Computed values

Crystal	Space group	System	Functional	Remark	Result	experimental value
TaN	P63/mmc	-	PBEsol	-	density of states within about 0.2 eV of the Fermi level 0.169 states/eV per atom; mean Fermi velocity 4.399 10⁵ m/s	-
L10 AuCu	P4/mmm	+1% isotropic strain within the (001) plane	PET-OMat-S (machine-learned potential)	without LO-TO splitting	top optical phonon 186 cm⁻¹	-
ZnSe	P6422	-	Stillinger-Weber (force field)	without LO-TO splitting	top optical phonon 282 cm⁻¹	ZnSe (zinc blende, F-43m): highest zone-centre phonon 205 cm⁻¹ (powder, 300 K, Raman scattering)
CsGaOSe	Pmm2	1 GPa	PBE	-	density of states within about 0.2 eV of the Fermi level 0.191 states/eV per atom; mean Fermi velocity 3.341 10⁵ m/s	-